r2SCAN+SOC predicts that the (101) surface of NbV$_5$W$_4$ (P4/mmm) (12.0 Å film) (remark: doubtful: it includes the strain energy of another functional's geometry) has a γ$_{surf}$ of 3.30 J/m².
HISS+SOC gives Ag$_3$AsS$_4$ (Pmn2$_1$) a calculated largest eigenvalue gap in the neighborhood of the Fermi level of 2.173 eV and a calculated energy gap between occupied and unoccupied states of 2.173 eV.
DFT-HSE06 gives B2 ScAl (Pm$\bar{3}$m) an average volume per atom of 19.1 Å³ per atom.
DFT-PBEsol predicts that a neutral Br vacancy (V_Br) in Cs₂RuCl₅Br (#107) (36-atom supercell) has an electronic DOS in a window of about ±0.4 eV centered on the Fermi energy of 0.490 states/eV per atom, a spin polarization near E$_F$ of -85.92 %, a total magnetization of the cell of 7 μ_B and a largest on-site spin moment of 1.089 μ_B.
r2SCAN+D3(BJ)-ATM predicts that neutral Cd$_{Mg}$ (next to 1 S and 3 Te) in ordered Mg$_{0.4}$Cd$_{0.6}$S$_{0.8}$Te$_{0.2}$ (R3m) (40-atom cell, from the pure elements) has a formation energy E$_f$ of 1.27 eV.
DFT-r2SCAN predicts that Y$_2$Ni$_6$B (Fm$\bar{3}$m) (remark: doubtful: the average over energy may be far from the value at the Fermi level itself, and can even change the other way) has an electronic DOS in a window of about ±0.2 eV centered on the Fermi energy of 0.687 states/eV per atom.
HSEsol predicts that Ba$_2$MnReO$_6$ (I4/mmm) has a largest on-site spin moment of 4.258 μ_B.
WC predicts that the (100) surface of ordered PbS$_{0.75}$Se$_{0.25}$ (Pmmn) (10.5 Å film) has a work function Φ of 4.22 eV.
optB88-vdW gives Cu$_{Zn}$ in LaZnC (C2/m) (1 in 8) (remark: doubtful: it includes the strain energy of another functional's geometry) a substitution energy E$_{sub}$ of 0.38 eV.
r2SCAN+D3(BJ) predicts that Ti$_5$Ga$_{11}$ (P4mm) has an electronic DOS in a window of about ±0.4 eV centered on the Fermi energy of 0.365 states/eV per atom.
DFT-PBEsol gives vanadium replacing Ti in Ti$_2$C (I4$_1$/amd) (1 in 16) an electronic DOS in a window of about ±0.4 eV centered on the Fermi energy of 0.553 states/eV per atom.
DD-r2SCANH gives wurtzite CdTe (P63mc) a calculated largest eigenvalue gap in the neighborhood of the Fermi level of 1.937 eV and a calculated energy gap between occupied and unoccupied states of 1.937 eV. In experiments on CdTe (P63mc), the band gap is 1.47 eV (film, UV-Vis absorption).
PET-OMat-S (machine-learned potential) gives neutral V$_{Mn}$ (site 1 of 4) in Mn$_{13}$Si$_3$ (Pm$\bar{3}$m) (32-atom cell, Si-rich) a formation energy E$_f$ of 1.21 eV.
MS0 predicts that the (001) surface of Ta$_4$WC$_5$ (I4/mmm) (11.0 Å film) (remark: doubtful) has a work function Φ of 3.38 eV.
SCAN+rVV10 predicts that Ga5PAs3Sb (Imm2) has a conduction-band effective mass of 0.04 mₑ.
PET-OMAD-S (machine-learned potential) gives V$_7$Mo$_2$ (C2/m) an average volume per atom of 13.4 Å³ per atom.
DFT-PBEsol gives the (11$\bar{2}$0) surface of CdS (R3m) (6.2 Å film) an EA of 4.09 eV. Experiment gives CdS (P63mc) an electron affinity of 4.8 eV (single crystal, photoemission).
r2SCAN+D3(BJ) gives a 2D form of NbTe$_5$ (Cmcm) (2 layers) a cleaving energy of 0.33 J/m².
vdW-DF-cx gives the (110) surface of Ga$_2$GeSe (I$\bar{4}$2d) (10.1 Å film) an EA of 3.94 eV.
DFT-PBEsol predicts that Mn$_{Ni}$ (next to 12 Ni) in Pd$_3$Ni$_5$ (R$\bar{3}$m) (5% Mn) has an electronic DOS in a window of about ±0.4 eV centered on the Fermi energy of 1.425 states/eV per atom, a spin polarization near E$_F$ of -55.36 %, a total magnetization of the cell of 19.95 μ_B and a largest on-site spin moment of 3.264 μ_B.
DFT-HSE06 gives the (11$\bar{2}$0) surface of Mo$_4$GaGeC$_2$ (P$\bar{6}$m2) (4.6 Å film) a work function Φ of 4.11 eV.
PET-OMat-S (machine-learned potential) predicts that neutral vanadium on the Mn site in VCrMnGe (F$\bar{4}$3m) (32-atom cell, from the pure elements) has a formation energy E$_f$ of 0.42 eV.
sX-LDA gives InSb$_2$Se (P$\bar{1}$) a calculated smallest direct gap of 0.941 eV.
DFT-r2SCAN gives TaFeP (Pnma) an E$_{form}$ of -0.72 eV/atom.
DFT-r2SCAN gives the (11$\bar{2}$0) surface of HfAuAl (P6$_3$/mmc) (8.9 Å film) a work function Φ of 4.61 eV.
r2SCAN+D3(BJ)-ATM predicts that neutral V$_{As}$ in KAsS$_3$ (P2$_1$) (30-atom cell, from the pure elements) has a formation energy E$_f$ of 1.88 eV.
DFT-r2SCAN gives Fe$_{Mn}$ in SrMnP (P4/nmm) (1 in 8) (remark: doubtful) an electronic DOS in a window of about ±0.4 eV centered on the Fermi energy of 0.499 states/eV per atom, a spin polarization near E$_F$ of -22.02 %, a total magnetization of the cell of 13.83 μ_B and a largest on-site spin moment of 2.986 μ_B.
DFT-HSE06 predicts that Cu$_{Ni}$ in Y$_2$NiZn (Fm$\bar{3}$m) (12.5% Cu) has an electronic DOS in a window of about ±0.4 eV centered on the Fermi energy of 0.545 states/eV per atom.
M11-L predicts that L12 NbRu$_3$ (Pm$\bar{3}$m) has an electronic DOS in a window of about ±0.4 eV centered on the Fermi energy of 1.138 states/eV per atom.
HSE12 gives Zn$_{Nb}$ in A15 Nb$_3$In (1 in 24) an electronic DOS in a window of about ±0.4 eV centered on the Fermi energy of 0.743 states/eV per atom.
DFT-r2SCAN predicts that the (100) surface of Sc$_4$SiPS$_2$ (I$\bar{4}$m2) (13.1 Å film) has a ⟨d$_{NN}$⟩ of 2.593 angstrom, a film thickness (nucleus to nucleus) of 10.97 angstrom and a minimum nearest-neighbour distance of 2.514 angstrom.
HISS gives Ba$_{Sr}$ in SrYGa$_4$ (I$\bar{4}$m2) (1 in 5) an electronic DOS in a window of about ±0.4 eV centered on the Fermi energy of 0.430 states/eV per atom.